Computed values

orthorhombic AlBN2 [Pmc2_1, No. 26] by HSE06+BSE → Eb^exc of the direct-exciton ground state 0.376 eV, excitation energy of the lowest-lying bright excitonic state 5.667 eV, n(589 nm) with excitonic effects 2.202
pyrite-type palladium diselenide by r²SCAN → atomic volume 20 Å3/atom [measured: PdSe2 (Pbca): volume 21.20 Å³/atom (diffraction)]
AlIn3P4 [P-43m], -3% uniaxial strain along [111] by r²SCAN → εs 12
In2Ga3As2Sb3 [R3m] by SG4 → atomic volume 28 Å3/atom